Computed values

Task: estimate the HSE06+BSE result for Fr2AsOF5 [I4mm, #107] (-2.4% uniaxial strain along [110]).
Answer: Eb (lowest direct exciton) 2.570 eV and refractive index at λ = 589 nm from the Bethe–Salpeter equation 1.577

Q: What does HSE06+BSE give for K2Sn2O5 [C2/m]?
A: The Eb (lowest direct exciton) is 0.686 eV and the lowest bright exciton energy is 2.258 eV.

Task: estimate the HSE06+BSE result for GaBr2I [C2/m, #12].
Answer: Eb (lowest direct exciton) 1.191 eV, lowest bright exciton energy 3.023 eV and refractive index at λ = 589 nm from the Bethe–Salpeter equation 2.127

Task: estimate the G0W0+BSE result for Rb2TeO2F4 [I4/m, #87].
Answer: Eb (lowest direct exciton) 3.258 eV, lowest bright exciton energy 4.817 eV, strong-absorption edge at α = 10 × 10⁴ cm⁻¹ 4.738 eV, reflectivity at 589 nm 3.661 % and index of refraction n for 589 nm light 1.473

Task: estimate the HSE06+BSE result for Ba4Ge2N4Br2ICl [P1, #1].
Answer: Eb (lowest direct exciton) 1.337 eV and refractive index at λ = 589 nm from the Bethe–Salpeter equation 2.070

Task: estimate the HSE06+BSE result for C7H8S [P21, #4] (+1.2% biaxial strain in the (010) plane).
Answer: Eb (lowest direct exciton) 1.243 eV and refractive index at λ = 589 nm from the Bethe–Salpeter equation 1.871

Task: estimate the G0W0+BSE result for 2H-YCuO2 [P63/mmc, #194] (-3% biaxial strain in the (0001) plane).
Answer: Eb (lowest direct exciton) 0.792 eV, reflectivity at 589 nm 18.58 % and index of refraction n for 589 nm light 2.515

Q: What does HSE06+BSE give for Sr2AgO2Br [R-3m]?
A: The Eb (lowest direct exciton) is 1.185 eV, the lowest bright exciton energy is 3.653 eV, the strong-absorption edge at α = 10 × 10⁴ cm⁻¹ is 3.754 eV, the reflectivity at 589 nm is 12.35 % and the index of refraction n for 589 nm light is 2.084.

Task: estimate the HSE06+BSE result for MoF6 [P-31m, #162] (on the lattice of ReF6).
Answer: Eb (lowest direct exciton) 3.825 eV and lowest bright exciton energy 2.697 eV

Q: What does HSE06+BSE give for NaLaZr2O6 [R3, #146] (-0.75% uniaxial strain along [1-100]) (remark: doubtful)?
A: The Eb (lowest direct exciton) is 0.657 eV, the lowest bright exciton energy is 5.016 eV and the refractive index at λ = 589 nm from the Bethe–Salpeter equation is 2.176.

Task: estimate the HSE06+BSE result for LiCaCl3 [Cmc21, #36] (+1.12% shear strain between [001] and [010]).
Answer: Eb (lowest direct exciton) 1.127 eV, lowest bright exciton energy 5.973 eV and refractive index at λ = 589 nm from the Bethe–Salpeter equation 1.883

Q: What does HSE06+BSE give for C4H6O2 [Fdd2, #43] (at 2 GPa)?
A: The Eb (lowest direct exciton) is 2.278 eV and the refractive index at λ = 589 nm from the Bethe–Salpeter equation is 1.666.

Task: estimate the HSE06+BSE result for BN [Fmm2, #42].
Answer: Eb (lowest direct exciton) 0.736 eV, lowest bright exciton energy 5.055 eV and refractive index at λ = 589 nm from the Bethe–Salpeter equation 2.204
In the lab, BN (cubic, F-43m) shows a refractive index of 2.12. In the lab, BN (hexagonal, P63/mmc) shows an exciton binding energy of 130 meV.

Q: What does HSE06+BSE give for P [R-3m] (+2.4% uniaxial strain along [0001], other dimensions held)?
A: The Eb (lowest direct exciton) is 0.873 eV, the lowest bright exciton energy is 3.575 eV and the refractive index at λ = 589 nm from the Bethe–Salpeter equation is 2.322.
In the lab, P (Cmce) shows an exciton binding of 0.0097 eV (at 12 K, by infrared magneto-reflection, on a single crystal). In the lab, unstrained P (white (yellow), I-43m) shows a refractive index of 2.144.

Q: What does HSE06+BSE give for C6H6IP [P21/m] (at 2 GPa)?
A: The Eb (lowest direct exciton) is 1.034 eV and the lowest bright exciton energy is 2.819 eV.

Task: estimate the HSE06+BSE result for triclinic Mg2V2O7.
Answer: Eb (lowest direct exciton) 1.895 eV and lowest bright exciton energy 2.919 eV

Task: estimate the HSE06+BSE result for C8H7NO2 [P21].
Answer: Eb (lowest direct exciton) 2.401 eV and lowest bright exciton energy 2.476 eV

Task: estimate the G0W0+BSE result for Rb3ClBr2 [P-3m1, #164].
Answer: Eb (lowest direct exciton) 0.978 eV, lowest bright exciton energy 6.481 eV and refractive index at λ = 589 nm from the Bethe–Salpeter equation 1.604

Q: What does HSE06+BSE give for GaVO4 [Cmcm, #63]?
A: The Eb (lowest direct exciton) is 1.424 eV, the lowest bright exciton energy is 3.574 eV and the refractive index at λ = 589 nm from the Bethe–Salpeter equation is 2.087.

Q: What does G0W0+BSE give for scheelite SrWO4 [I41/a, #88] (+3% shear strain between [001] and [100])?
A: The Eb (lowest direct exciton) is 1.805 eV, the lowest bright exciton energy is 5.656 eV and the refractive index at λ = 589 nm from the Bethe–Salpeter equation is 1.873.
In the lab, unstrained SrWO4 (scheelite, I41/a) shows a refractive index of 1.9267 (single crystal, at 435.8 nm, in the basal plane, minimum deviation prism).

Task: estimate the HSE06+BSE result for Lu2CrAlO6 [P4/mmm] (remark: not the ground state; doubtful).
Answer: Eb (lowest direct exciton) 2.295 eV

Task: estimate the HSE06+BSE result for BaLaZnNbO6 [P1, #1] (-2% uniaxial strain along [001]) (remark: doubtful).
Answer: Eb (lowest direct exciton) 0.522 eV, lowest bright exciton energy 4.359 eV and refractive index at λ = 589 nm from the Bethe–Salpeter equation 2.272

Q: What does evGW0+BSE give for Na3TaF8 [C2/c, #15]?
A: The Eb (lowest direct exciton) is 3.421 eV, the lowest bright exciton energy is 8.044 eV and the refractive index at λ = 589 nm from the Bethe–Salpeter equation is 1.443.

Q: What does HSE06+BSE give for Rb2MgMnF6 [P4/mmm] (remark: not the ground state)?
A: The Eb (lowest direct exciton) is 1.994 eV and the refractive index at λ = 589 nm from the Bethe–Salpeter equation is 1.472.